monoclinic palladium gold indium antimonide Pd<sub>3</sub>Au<sub>3</sub>InSb (space group Pm) by PBEsol => mean atomic volume 17 Å^3/atom
monoclinic cesium protactinium fluoride Cs<sub>2</sub>PaF<sub>7</sub> (space group C2/c) by r2SCAN => mean atomic volume 18 Å^3/atom [observed: volume 18.07 Å³/atom (100 K, diffraction)]
Sc2Pd3PtZn3 (space group Cm) by r2SCAN => mean atomic volume 16 Å^3/atom
tetragonal AsLa<sub>2</sub>N (space group P4/mmm) by PBEsol => mean atomic volume 24 Å^3/atom
monoclinic As<sub>8</sub>Cd<sub>3</sub>Si<sub>4</sub>Zn (space group C2) by r2SCAN => mean atomic volume 23 Å^3/atom
monoclinic iron cobalt boride FeCo<sub>3</sub>B<sub>4</sub> (space group Cm) by r2SCAN (remark: doubtful) => mean atomic volume 8 Å^3/atom
orthorhombic SeTe<sub>7</sub>Zn<sub>8</sub> (space group Pmm2) by PET-OMat-S (machine-learned potential) => mean atomic volume 29 Å^3/atom
La4Ir8Si3Ge5 (space group C2) by PBEsol => mean atomic volume 18 Å^3/atom